DFT results

crystal & symmetry & system & theory & remark & result & experimental value \\
\hline
hexagonal ordered Rb$_{0.5}$K$_{0.5}$Ba$_{3}$ & P$\bar{6}$m2 & - & PBEsol & - & formation energy 0.12 eV/atom & - \\
monoclinic CSi$_{4}$(110) slab & C2/m & t$_{film}$ = 7.1 Å & PBE & - & work function 4.53 eV & - \\
trigonal Ge$_{3}$N$_{4}$ & P31c & neutral nitrogen vacancy defect (site 4 of 4), 28-atom simulation cell & PBE+D3(BJ) & doubtful: the moment doesn't fit the electron count, so bands are partly filled on this k-mesh & calculated widest gap near the Fermi level 1.443 eV; calculated gap between filled and empty levels 0.000 eV & - \\
theta-Al$_{2}$O$_{3}$ & - & - & LDA & - & calculated widest gap near the Fermi level 4.481 eV; calculated gap between filled and empty levels 4.481 eV & band gap 7.4 eV (θ) \\
MnFeNi2 & P4/mmm & (110) surface, 3.7 Å film & PBE & - & net magnetic moment 2.08 μB/atom & - \\
B1 CdS & - & mercury atom occupying a cadmium lattice site, 1 of 16 replaced & PBE & doubtful: it includes the strain energy of another functional's geometry & substitution energy 1.21 eV & - \\
L12 Pd3Fe & Pm-3m & (111) surface, 4.4 Å film & PBE & - & net magnetic moment 1.03 μB/atom & - \\
rhombohedral Zr$_{2}$CN & R$\bar{3}$m & silicon atom occupying a carbon lattice site, 1 of 8 replaced & PBEsol & - & substitution energy 3.13 eV & - \\
rhombohedral ordered Ge$_{0.2}$Si$_{0.8}$ & R$\bar{3}$m & neutral silicon-on-germanium antisite defect, 30-atom simulation cell & PBE & - & calculated widest gap near the Fermi level 0.551 eV; calculated gap between filled and empty levels 0.551 eV & Ge0.2Si0.8 (alloy, amorphous): optical gap 1.62 eV (film, hydrogenated (a-Si1-xGex:H), glow discharge) \\
monoclinic CdHg$_{4}$ZnSe$_{6}$(010) slab & Cm & t$_{film}$ = 19.2 Å & PBEsol & - & ionization energy 5.39 eV & - \\
scheelite-type BaMoO$_{4}$ & - & - & PBE & - & formation energy -2.59 eV/atom & formation enthalpy -1548 kJ/mol (scheelite, tetragonal, powder, 298.15 K, solution calorimetry) \\
diamond-cubic Ge(001) slab & Fd$\bar{3}$m & hydrogen-terminated film, 9.9 Å thick & PBE+D3(BJ) & - & calculated band gap 1.09 eV & - \\
In2SeS & P-3m1 & neutral S vacancy, 32-atom cell, from the pure elements & PBE+D3(BJ) & - & formation energy 2.56 eV & - \\
La3LuO6 & R-3 & - & PBE & - & formation energy -3.53 eV/atom & - \\
orthorhombic ordered K$_{0.8}$Na$_{0.2}$Cl & Immm & neutral potassium vacancy defect (site 2 of 2), 30-atom simulation cell & PBEsol & - & net spin moment of the cell 0.953 μB; largest spin moment on one atom 0.075 μB & - \\
tetragonal RuCuAl$_{4}$ & I422 & silicon atom occupying an aluminum lattice site, 1 of 16 replaced & optB88-vdW & doubtful: it includes the strain energy of another functional's geometry & substitution energy 0.54 eV & - \\
cubic Au$_{3}$NbSe$_{4}$ & P$\bar{4}$3m & - & GW (G0W0@PBE) & - & calculated band gap 0.87 eV & - \\
InGaSTe & Pmn21 & (100) surface, 4.1 Å film & PBE0@PBE & - & calculated smallest direct gap 2.017 eV & - \\
MgS & - & (001) film, ~10 Å thick, outermost Mg replaced by Cd & PBE & - & electron affinity 4.44 eV & - \\
trigonal Ca$_{3}$Hg$_{3}$As$_{2}$P & P3 & silicon atom occupying an arsenic lattice site (next to 6 Ca and 3 Hg), 1 of 6 replaced & PBE & - & substitution energy 0.85 eV & - \\
rhombohedral AgInTe$_{2}$(11$\bar{2}$0) slab & R3m & t$_{film}$ = 4.4 Å & PBEsol & - & ionization energy 4.71 eV & - \\
rhombohedral Ce$_{2}$NAs(11$\bar{2}$0) slab & R$\bar{3}$m & t$_{film}$ = 3.8 Å & PBEsol & - & work function 2.53 eV & - \\
orthorhombic tridymite (SiO2) & C2221 & (110) surface, 13.2 Å film & HSE06 & - & calculated band gap 3.19 eV & bulk SiO2 (hexagonal, P3121): band gap 8.9 eV (direct) \\
rhombohedral ordered Ge$_{0.25}$Si$_{0.75}$ & R$\bar{3}$ & neutral germanium vacancy defect, germanium-rich, 32 atoms/cell & PBE & - & formation energy 1.73 eV & - \\